With HSEsol, we obtain for Sc2O3 [R-3] a calculated lowest direct band-gap energy E_dir of 5.934 eV. Measurements on Sc2O3 (bixbyite, Ia-3) find a band gap of 6.3 eV.

Calculations on RuCo2NiSi8 [Cm] with r²SCAN yield a lattice constant a of 12.72 Å, a b-axis lattice constant of 3.780 Å, a unit-cell edge length c of 6.659 Å, a volumetric mass density of 5.279 g/cm³, an average nearest-neighbor distance ⟨dNN⟩ of 2.308 Å and a lattice parameter β (conventional cell) of 99.20 degrees.

Calculations on InGaSb2 [P3m1] (+2% biaxial strain in the (0001) plane) with r²SCAN yield a strain energy per atom of 7.253 meV/atom and a mean in-plane normal stress in the tension-positive convention of 2.005 GPa.

Calculations on K2Ca2AsBi [P4mm] with PBE (remark: without LO-TO splitting) yield a highest Γ-point phonon frequency of 198 cm⁻¹.

With HSE06@PBE, we obtain for zinc-blende AlP a calculated band-gap energy of 2.31 eV. Measurements on it find a band gap of 2.45 eV (300 K).

Calculations on Ge2BiSbTe5 [Cm] (+2% biaxial strain in the (010) plane) with PBE yield a strain energy per atom of 3.944 meV/atom and a mean in-plane normal stress in the tension-positive convention of 0.877 GPa.

With PBE, we obtain for BiCrO3 [P4mm] (remark: not the ground state) a net magnetic moment μ of 0.60 Bohr magnetons per atom. Experiment gives BiCrO3 (C2/c) a saturation moment per atom of 0.01 μB (in a saturating field, approximate weak net moment of antiferromagnet, below 120 K).

With r²SCAN, we obtain for Li5PS4Cl2 [Amm2] (+1.5% uniaxial strain along [010], other dimensions held) a calculated lowest direct band-gap energy E_dir of 3.294 eV.

Calculations on LaBiLu2O6 [Pm] with CHGNet 0.3.0 (machine-learned potential) yield an atomic volume of 14.7 Å^3/atom.

With PET-OMat-S (machine-learned potential), we obtain for BaPd2P2 [P4/mmm] (remark: without LO-TO splitting) a highest Γ-point phonon frequency of 292 cm⁻¹.

Calculations on BaSb2 [Cmmm] with LDA (remark: doubtful: it includes the strain energy of another functional's geometry) yield a formation energy from the elements of -0.66 eV/atom.

With PBEsol, we obtain for Zr2SnPtS8 [C2/c] (remark: doubtful: it includes the strain energy of another functional's geometry) a formation energy from the elements of -0.92 eV/atom.

Calculations on 2H-SiC [P63mc] (-0.75% uniaxial strain along [11-20]) with Tersoff (force field) yield an atomic volume of 10.3 Å^3/atom. In experiments on unstrained SiC (P63mc), the volume is 10.34 Å³/atom (diffraction).

Calculations on bcc Cr with LDA yield an atomic volume of 10.8 Å^3/atom. In experiments on it, the volume is 11.99 Å³/atom (diffraction).

Calculations on a two-dimensional structure of MoTe2 (-1.5% biaxial strain in its plane) with PBE yield an average DOS within approximately ±0.2 eV of the Fermi level of 0.265 states/eV per atom, a strain energy per atom of 5.834 meV/atom and an average in-plane stress (tensile positive) of -1.773 N/m.

With r²SCAN, we obtain for B4 MgO (on the lattice of ZnO) a G_Hill of 54.50 GPa, a polycrystalline Young's modulus (Hill) of 142.8 GPa, an elastic tensor component C11 of 207.9 GPa, an elastic tensor component C12 of 100.2 GPa and an elastic tensor component C13 of 83.67 GPa. When unstrained MgO (Fm-3m) is measured, the shear modulus is 130 GPa. When unstrained MgO (cubic, Fm-3m) is measured, the Young's modulus is 320 GPa.

With PBEsol, we obtain for AlN (+0.8% biaxial strain in the (11-20) plane) a lattice constant a of 3.129 Å, a unit-cell edge length c of 5.024 Å, a volumetric mass density of 3.218 g/cm³, an average nearest-neighbor distance ⟨dNN⟩ of 1.896 Å, a min. Al–1NN distance of 1.896 Å and a longest center-to-vertex distance in the Al coordination polyhedron of 1.913 Å. Measurements on unstrained AlN (P63mc) find a = 3.111, c = 4.978 Å. Measurements on unstrained AlN (hexagonal, P63mc) find a density of 3.26 g/cm³ (theoretical).

Calculations on rock-salt ScN [Fm-3m] with PBEsol yield an atomic volume of 11.2 Å^3/atom. Experimentally, it has a volume of 11.39 Å³/atom (diffraction).

With PBEsol, we obtain for Cr2Tl [I4/mmm] (+1% uniaxial strain along [001]) a mean ε_trans of -0.352 %.

With LDA, we obtain for BeZnSnGeP4 [I-4] (+2.25% shear strain between [001] and [110]) an electron band mass of 0.44 mₑ.

With r²SCAN, we obtain for Tl4V2O7 [P-3m1] (+2% uniaxial strain along [1-100]) (remark: doubtful) an electron band mass of 1.40 mₑ.

Calculations on CdHg2Zn2Te5 [Imm2] (+0.75% uniaxial strain along [100]) with PET-OMAD-S+D3(BJ) (machine-learned potential) yield a strain energy per atom of 0.220 meV/atom and a uniaxial tensile stress (negative in compression) of 0.309 GPa.

Calculations on MoO3 [Cmcm] with rev-vdW-DF2 yield an atomic volume of 12.7 Å^3/atom. Experimentally, MoO3 (Pnma) has a volume of 12.69 Å³/atom (diffraction).

Calculations on Mn3FeAs4 [Pm] (on the lattice of Mn3FeP4) with PBE yield a net magnetic moment μ of 0.58 Bohr magnetons per atom.

Calculations on SnWO5 [Pm] (at 16 GPa) with GW (G0W0@PBE) yield a calculated band-gap energy of 1.55 eV.

Calculations on InBPAs [R3m] with r²SCAN yield an atomic volume of 19.5 Å^3/atom.

Calculations on CuCd2GaTe4 [Cm] with PBE yield a formation energy from the elements of -0.34 eV/atom.

With LDA, we obtain for LiGaO2 [P4/mmm] (+1.6% uniaxial strain along [001]) a lattice constant a of 2.900 Å, a unit-cell edge length c of 3.830 Å, a volumetric mass density of 5.600 g/cm³, an average nearest-neighbor distance ⟨dNN⟩ of 1.915 Å, a min. Li–1NN distance of 1.915 Å and a longest center-to-vertex distance in the Li coordination polyhedron of 2.051 Å. As measured, unstrained LiGaO2 (orthorhombic, class 2mm, Pna21) has a density of 4.19 g/cm³.

With PET-OMat-S (machine-learned potential), we obtain for CdHgTe2 [R3m] an atomic volume of 36.7 Å^3/atom.

Calculations on ScAlN2 [I41/amd] with PBE yield a volumetric mass density of 4.085 g/cm³, an average nearest-neighbor distance ⟨dNN⟩ of 2.046 Å, a lattice constant a of 4.399 Å, a unit-cell edge length c of 8.397 Å and a minimum pair distance r_min around Al sites of 1.995 Å.

Calculations on Sr2InTaO6 [C2/m] with PBE yield a minimum pair distance r_min around In sites of 2.171 Å.

With HSE06, we obtain for ScInAl2N4 [P1] (P1 order with 56% unlike pairs) a calculated band-gap energy of 3.32 eV.